r²SCAN+rVV10 predicts that LiMg6InO8 (I4/mmm) has a shear modulus of 122 GPa and a Young's modulus of 293 GPa.
r²SCAN+rVV10 gives InAl2Sb3 (C222) a shear modulus of 28 GPa and a Young's modulus of 72 GPa.
r²SCAN+rVV10 gives Cu2PtGa (P4/mmm) a shear modulus of 54 GPa and a Young's modulus of 148 GPa.
DFT-r2SCAN predicts that Hf3PdGe3 (C2/m) has a shear modulus of 63 GPa and a Young's modulus of 165 GPa.
DFT-r2SCAN gives CrSn6Ge6Te13 (P1) a shear modulus of 15 GPa and a Young's modulus of 38 GPa.
r²SCAN+rVV10 gives ZnThN2 (R-3m) a shear modulus of 53 GPa and a Young's modulus of 143 GPa.
DFT-r2SCAN gives KAl7Si2F30 (P-3) a shear modulus of 42 GPa and a Young's modulus of 96 GPa.
DFT-r2SCAN predicts that SrCu7O12 (Im-3) has a shear modulus of 77 GPa and a Young's modulus of 205 GPa.
DFT-r2SCAN gives Na2PoO4 (Pbcn) a shear modulus of 29 GPa and a Young's modulus of 76 GPa.
r²SCAN+rVV10 predicts that BaYThSnNS (P4/nmm) has a shear modulus of 31 GPa and a Young's modulus of 81 GPa.
DFT-r2SCAN predicts that CuTa15Si6N24 (P-62m) has a shear modulus of 102 GPa and a Young's modulus of 266 GPa.
r²SCAN+U gives Cu2Mg22MnO28 (C2/m) a shear modulus of 109 GPa and a Young's modulus of 263 GPa.
DFT-r2SCAN predicts that cubic perovskite BaCrO3 (Pm-3m) has a shear modulus of 110 GPa and a Young's modulus of 274 GPa.
DFT-r2SCAN predicts that Sc7B2N5H2 (P3m1) has a shear modulus of 143 GPa and a Young's modulus of 341 GPa.
DFT-r2SCAN gives MnIrSe (F-43m) a shear modulus of 22 GPa and a Young's modulus of 62 GPa.
DFT-r2SCAN predicts that Zr8Co7Bi8 (Pm) has a shear modulus of 63 GPa and a Young's modulus of 161 GPa.
r²SCAN+U gives CuAl3O6 (R-3) a shear modulus of 145 GPa and a Young's modulus of 362 GPa.
DFT-r2SCAN predicts that Ca3Zr2O7 (Cmc2_1) has a shear modulus of 74 GPa and a Young's modulus of 189 GPa.
DFT-r2SCAN gives Al3BC (P6_3mc) a shear modulus of 131 GPa and a Young's modulus of 305 GPa.
DFT-r2SCAN gives HfO2 (P4_2/nmc) a shear modulus of 64 GPa and a Young's modulus of 173 GPa. As measured, HfO2 (P21/c) has a shear modulus of 109.2 GPa (powder, sonic resonance at room temperature). As measured, HfO2 (phase not stated) has a Young's modulus of 220 GPa.
DFT-r2SCAN gives SrSc3Os2Ge (P4/nmm) a shear modulus of 43 GPa and a Young's modulus of 112 GPa.
DFT-r2SCAN predicts that LaSn2Se2I3 (Cmcm) has a shear modulus of 10 GPa and a Young's modulus of 25 GPa.
DFT-r2SCAN predicts that Y4Hf5N10 (Cm) has a shear modulus of 131 GPa and a Young's modulus of 322 GPa.
DFT-r2SCAN predicts that KB4CN3 (P-6m2) has a shear modulus of 57 GPa and a Young's modulus of 141 GPa.